First-principles data

We ran PET-MAD-S 1.6 (machine-learned potential) on C5Ge2Si5 in No. 25 and found that its elastic Debye temperature θD is 693.5 K. We ran PBEsol on Sc2GaN3 in P-6m2 and found that its elastic Debye temperature θD is 575.7 K. When SiC in No. 44 is calculated with PBE, the elastic Debye temperature θD is 981.4 K. Experimentally, SiC (3C, F-43m) has a Debye temperature of 1200 K. We ran r2SCAN on HfWSi in P3m1 and found that its elastic Debye temperature θD is 215.2 K. When NiPd2Zn in P4/mmm is calculated with PBEsol, the elastic Debye temperature θD is 302.1 K. We ran SevenNet-0 (machine-learned potential) on Al4PAs3 in No. 38 and found that its elastic Debye temperature θD is 390.3 K. We ran PBEsol on YGa2 in No. 191 and found that its elastic Debye temperature θD is 371.2 K. We ran RPBE on L10 PdZn and found that its elastic Debye temperature θD is 301.2 K. We ran revPBE+D3(BJ) on chalcopyrite-type ZnSnP2 and found that its elastic Debye temperature θD is 349.6 K. In the lab, ZnSnP2 (I-42d) shows a Debye temperature of 352 K (chalcopyrite). When CsTlBr2 in No. 164 is calculated with PBE, the elastic Debye temperature θD is 101.3 K. When In5P3Sb2 in I-4m2 is calculated with r2SCAN, the elastic Debye temperature θD is 250.9 K. We ran r2SCAN on HfO2 in Pca21 and found that its elastic Debye temperature θD is 500.2 K. Experimentally, HfO2 (P21/c) has a Debye temperature of 484 K (polycrystal, from elastic constants, from sonic-resonance elastic moduli). We ran r2SCAN on δ′-NbN in No. 194 and found that its elastic Debye temperature θD is 693.8 K. In experiments on NbN (hexagonal epsilon-NbN, P63/mmc), the Debye temperature is 738 K (ceramic, 300 K, from elastic constants, ultrasonic interferometry). We ran PBE on LiAl3 in No. 139 and found that its elastic Debye temperature θD is 520.4 K. When Sn7Si5 in No. 8 is calculated with SevenNet-0 (machine-learned potential), the elastic Debye temperature θD is 185.4 K. When GaAl6PAs6 in Cm is calculated with PET-MAD-S 1.6 (machine-learned potential), the elastic Debye temperature θD is 386.3 K. We ran PBE on GaAlN2 in P3m1 and found that its elastic Debye temperature θD is 726.2 K. We ran PBE on HfZrN2 in No. 123 and found that its elastic Debye temperature θD is 559.0 K. When Li2CoSnS4 in No. 42 is calculated with MACE-MPA-0 (machine-learned potential), the elastic Debye temperature θD is 275.8 K. We ran PBEsol+D3(BJ) on Na2HCl in No. 166 and found that its elastic Debye temperature θD is 370.1 K. We ran PBEsol on TiTaRu2 in No. 123 and found that its elastic Debye temperature θD is 362.4 K. When Al4B3P7 in Cm is calculated with PET-OMat-S+D3(BJ) (machine-learned potential), the elastic Debye temperature θD is 670.6 K. When MgY in No. 187 is calculated with MEAM (force field), the elastic Debye temperature θD is 272.8 K. We ran LDA on CsRb3H2Br2 in No. 139 and found that its elastic Debye temperature θD is 165.7 K. We ran PBE on Co in No. 225 and found that its elastic Debye temperature θD is 499.2 K. Experimentally, it has a Debye temperature of 410 K (cubic). We ran SevenNet-l3i5 (machine-learned potential) on rock-salt InN in Fm-3m and found that its elastic Debye temperature θD is 452.5 K. Experimentally, InN (P63mc) has a Debye temperature of 660 K (calorimetric, fit over narrow temperature range, heat capacity Debye fit). We ran PBE on CaCuO2 in P4/mmm and found that its elastic Debye temperature θD is 527.9 K. When InGaAlSb3 in Imm2 is calculated with PBE (remark: doubtful), the elastic Debye temperature θD is 227.0 K. We ran PBEsol on CuAu-type LiBi and found that its elastic Debye temperature θD is 161.9 K. When it is measured, the Debye temperature is 133 K (calorimetric, T^3 term of low-temperature heat capacity in 1 kOe). We ran LDA on AuCrO2 in No. 12 and found that its elastic Debye temperature θD is 352.4 K. We ran PET-OMat-S (machine-learned potential) on AgTlSe2 in I-42d and found that its elastic Debye temperature θD is 149.7 K. When In3NPAs in No. 156 is calculated with r2SCAN, the elastic Debye temperature θD is 268.2 K.